Q: What does r2SCAN meta-GGA give for alpha-TiO (remark: doubtful: it includes the strain energy of another functional's geometry)?
A: The E_f is -2.7 eV per atom.
When TiO (C2/m) is measured, the formation enthalpy is -542.66 kJ/mol (alpha).

Task: estimate the rVV10 result for trigonal In2Ge2O5 (space group P-3m1, #164).
Answer: wavenumber of the lowest-lying optical phonon at the Brillouin zone centre (negative if imaginary) -183.6 cm^-1

Task: estimate the r2SCAN meta-GGA result for tetragonal BaCu2O2 (space group I4_1/amd, #141) ((100) in-plane biaxial strain of -1.5%).
Answer: V/N 16 Å³/atom
Measurements on unstrained BaCu2O2 (I41/amd) find a volume of 16.48 Å³/atom (diffraction).

Q: What does DFT (PBEsol) give for monoclinic Pb6SSe2Te3 (space group C2/m, #12)?
A: The V/N is 30 Å³/atom.

Task: estimate the HSE06@PBE result for tetragonal K3Ta2NbO9 (space group P4/mmm, #123).
Answer: calculated Eg (direct) 4.128 eV

Q: What does r2SCAN meta-GGA give for Sn6C5Ge (space group P3m1)?
A: The DOS within ~0.4 eV of EF is 0.116 states/eV per atom.

Q: What does HSE06@PBE give for Zn3TeO6 (space group R3) (-3.6% biaxial strain in the (0001) plane, other dimensions held)?
A: The calculated Eg is 3.5 eV.

Task: estimate the SevenNet-l3i5 (machine-learned potential) result for Nb2O5 (space group Cmmm) (-2.4% uniaxial strain along [100]).
Answer: V/N 14 Å³/atom
In the lab, unstrained Nb2O5 (C2/c) shows a volume of 11.91 Å³/atom (diffraction).

Task: estimate the PBE+D3 result for cubic ordered Ga0.25Al0.75N (space group P-43m, #215).
Answer: CBM effective mass 0.43 m₀

Task: estimate the optB88-vdW result for hcp Li (space group P63/mmc) (+3.6% biaxial strain in the (11-20) plane).
Answer: wavenumber of the lowest-lying optical phonon at the Brillouin zone centre (negative if imaginary) 109.3 cm^-1

Q: What does PET-OMat-S (machine-learned potential) give for cubic HfNiSi (space group F-43m, #216) ((001) in-plane biaxial strain of -1.5%) (remark: without LO-TO splitting)?
A: The highest optical phonon frequency at Γ is 325 cm^-1.

Q: What does DFT (PBEsol) give for tetragonal CsKOs4O12 (space group I-4m2, #119)?
A: The E_f is -1.3 eV per atom.

Task: estimate the revTPSS result for 2H-ZnS (hexagonal wurtzite as starting point) (remark: doubtful: it includes the strain energy of another functional's geometry).
Answer: total energy with respect to the P63mc structure 0.21 meV/atom

Q: What does vdW-DF give for tetragonal Ti2PdZn (space group P4/mmm, #123) ((001) in-plane biaxial strain of -2%)?
A: The V/N is 16 Å³/atom.

Task: estimate the HSE06 hybrid DFT result for trigonal ScCu2GaO4 (space group P-3m1, #164).
Answer: calculated Eg (direct) 3.348 eV

Q: What does DFT (PBEsol) give for tetragonal ordered Hf0.25Zr0.75O2 (space group P-42m, #111) ((001) in-plane biaxial strain of +2%)?
A: The unit cell dimension a is 5.162 angstrom, the c-axis lattice parameter is 5.122 angstrom, the volumetric mass density is 7.059 g cm⁻³, the mean nearest-neighbor separation is 2.082 angstrom, the shortest Zr–neighbor distance in the first coordination shell is 2.095 angstrom and the strain perpendicular to the (001) plane is -0.823 %.

Task: estimate the DFT-LDA result for monoclinic Na2TiO3 (space group C2/c, #15) (ε_[001] = +1%, uniaxial).
Answer: calculated Eg (direct) 3.382 eV

Q: What does revPBE give for orthorhombic BC2P (space group Pmm2, #25)?
A: The V/N is 9 Å³/atom.

Task: estimate the MACE-MPA-0 (machine-learned potential) result for rhombohedral Al4Ga3As7 (space group R3m, #160).
Answer: V/N 23 Å³/atom

Q: What does DFT (PBEsol) give for tetragonal Sc3Y2N5 (space group I4/mmm, #139)?
A: The calculated Eg is 0.0 eV.

Task: estimate the DFT (PBEsol) result for CdFeOS (space group R3m) (-1.5% uniaxial strain along [0001], other dimensions held).
Answer: average vF 1.893 10⁵ m/s, spin polarization P close to the Fermi level -53.21 %, largest local magnetic moment (spin contribution) 3.252 μ_B, strain energy Es 1.805 meV/atom and uniaxial stress (tension positive) -2.719 GPa

Task: estimate the r2SCAN meta-GGA result for W6RhPt (space group P4/mmm) (+2% biaxial strain in the (001) plane, other dimensions held).
Answer: DOS within ~0.2 eV of EF 0.882 states/eV per atom, strain energy Es 23.98 meV/atom and mean in-plane normal stress in the tension-positive convention 11.86 GPa

Task: estimate the rev-vdW-DF2 result for tetragonal FeTe.
Answer: DOS within ~0.2 eV of EF 0.710 states/eV per atom, average vF 2.898 10⁵ m/s, spin polarization P close to the Fermi level 14.42 % and largest local magnetic moment (spin contribution) 1.972 μ_B
Experimentally, it has an ordered moment of 2.3 μB (for Fe, approximate).

Task: estimate the BLYP result for monoclinic BaSrTi2O6 (space group Pm, #6).
Answer: directional harmonic mean hole mass ⟨1/mh*⟩⁻¹ 1.528 m₀